First-principles data

Mg1 N2 Zr1 (P-6m2, hexagonal)
functional: HSE
theoretical band gap: 1.49 eV

Li4CeSi2 (R-3m)
functional: HSE
theoretical band gap: 0.21 eV

Li5 Nd9 O48 Ti16 (Pm, monoclinic)
functional: r²SCAN
remark: 4f levels left out
theoretical band gap: 3.16 eV

Pt2 S3 Tl1 (P-3m1, trigonal)
functional: HSE
theoretical band gap: 1.76 eV

B2 Ca2 F2 La2 O7 (P-62m, hexagonal)
functional: HSE
theoretical band gap: 7.03 eV

antimony telluroiodide (Pnma, orthorhombic)
functional: HSE
theoretical band gap: 1.48 eV
measured: SbTeI (phase not stated): optical gap 1.28 eV (in the basal plane, E perpendicular to c)

rubidium auride (Pnma, orthorhombic)
functional: HSE
theoretical band gap: 0.84 eV

In1 S1 Se1 Tl1 (P63/mmc, hexagonal)
functional: HSE
theoretical band gap: 0.87 eV

CuAlCl4 (P-42c)
functional: HSE
theoretical band gap: 4.49 eV
measured: optical gap 4.39 eV (powder, diffuse reflectance)

niobium dioxide chloride (P21/m, monoclinic)
functional: optB86b-vdW
theoretical band gap: 2.18 eV

Cd2 Cl1 P1 (I-42d, tetragonal)
functional: DD-r2SCANH with spin-orbit coupling
theoretical band gap: 2.42 eV

Ni3 P1 Pd3 Si2 (P-62m, hexagonal)
functional: r²SCAN
theoretical band gap: 0.00 eV

strontium gallate (P21, monoclinic), start: r²SCAN
functional: GW (G0W0@r2SCAN)
theoretical band gap: 5.74 eV
measured: SrGa2O4 (phase not stated): optical gap 4.7 eV (optical absorption)

B5 H9 La4 O10 (C2, monoclinic)
functional: HSE
theoretical band gap: 5.63 eV

MgSbAs (I212121)
functional: HSE06 with spin-orbit coupling
theoretical band gap: 1.29 eV

O4 Y2 (P21/c, monoclinic)
functional: r2SCAN+rVV10
theoretical band gap: 4.53 eV

N4 Si1 Th2 (Fddd, orthorhombic)
functional: HSE
theoretical band gap: 1.96 eV

Ca3 O12 Ti3 Y2 (Ia-3d, cubic)
functional: r²SCAN
theoretical band gap: 4.51 eV

Mg1 N2 Th1 (P3m1, trigonal)
functional: r²SCAN
theoretical band gap: 2.63 eV

Be1 Si1 Te4 Tl2 (I-42m, tetragonal)
functional: HSE
theoretical band gap: 0.75 eV

Cs2GeOSe2 (C2/m)
functional: r2SCAN+rVV10
theoretical band gap: 2.75 eV

Pt2 Sb2 Sr1 Y1 (P-3m1, trigonal)
functional: GGA-PBEsol
theoretical band gap: 0.00 eV

B2 Be1 O6 Th1 (Pca21, orthorhombic)
functional: DD-r2SCANH with spin-orbit coupling
theoretical band gap: 7.71 eV

Sb2Te3 (R3m), start: HSE06
functional: GW (G0W0@HSE06)
theoretical band gap: 0.16 eV
measured: Sb2Te3 (phase not stated): band gap 0.3 eV (approximate value, p-type)